We ran HSEsol on a sheet of ZrNb2Te6 [C2/m] (2 layers) and found that its calculated band gap is 0.00 eV.

When tetragonal Ca2Pd3 intermetallic [P4/mbm, #127] is calculated with OFR2 (remark: doubtful: the k-mesh, or the interpolation on it, may be too coarse), the density of states within about 0.2 eV of the Fermi level is 0.341 states/eV per atom.

We ran PBEsol on cubic SrRuO3 [Pm-3m, #221] (remark: doubtful) and found that its volume is 11.9 Å³/atom. In the lab, SrRuO3 (Pnma) shows a volume of 12.08 Å³/atom (diffraction).

When the (100) surface plane of tetragonal MgY2Cu2 intermetallic [P4/mbm, #127] (7.6 Å thick film) is calculated with r2SCAN+SOC, the surface energy is 1.32 J/m2.

When orthorhombic SrAuSn2 intermetallic [Cmcm, #63] is calculated with BLYP, the calculated band gap is 0.00 eV.

When the (110) surface plane of tetragonal scandium zirconium nitride (ScZrN2) [P4/mmm, #123] (11.3 Å thick film) is calculated with PBEsol, the work function is 2.29 eV.

We ran PBEsol+DMFT on Ag replacing Ni (next to 12 Ni) in cubic CrNi7 intermetallic [Fm-3m, #225] (1 of 28 replaced) and found that its largest lasting moment of a d shell in the paramagnet is 3.335 μB and its largest instantaneous moment of a d shell is 3.638 μB.

We ran r2SCAN on Te substituting for Sb (site 2 of 5) in Ga2Al4AsSb5 [C2] (1 in 15) (remark: doubtful) and found that its substitution energy is 0.29 eV.

When La replacing Nb in D022 NbAl3 (1 of 9 replaced) is calculated with PET-OMat-S (machine-learned potential), the substitution energy is 2.53 eV.

When Se replacing I in monoclinic PoSbI [C2/m, #12] (1 of 12 replaced) is calculated with rVV10, the substitution energy is 1.34 eV.

When BaRhTeO6 [P312] is calculated with HSE06, the largest spin moment on one atom is 0.574 μB.

When the (10-10) surface plane of hexagonal MgSn5 intermetallic [P-62m, #189] (19.7 Å thick film) is calculated with BEEF-vdW (remark: doubtful: it includes the strain energy of another functional's geometry), the surface energy is 0.38 J/m2.

We ran r2SCAN+D3(BJ) on Y3Pd2Al7 [R-3m] and found that its density of states within about 0.4 eV of the Fermi level is 0.445 states/eV per atom.

We ran r2SCAN on the (110) surface plane of tetragonal Y5Au4Al intermetallic [P4/mmm, #123] (5.0 Å thick film) and found that its work function is 3.36 eV.

When La replacing Gd in monoclinic GdH2O2Cl [P2_1/m, #11] (1 of 4 replaced) is calculated with r2SCAN, the net spin moment of the cell is 21 μB and the largest spin moment on one atom is 6.761 μB.

When the (101) surface plane of tetragonal magnesium gallium telluride (MgGa2Te4) [I-42m, #121] (10.7 Å thick film) is calculated with HSE06, the calculated band gap is 1.95 eV.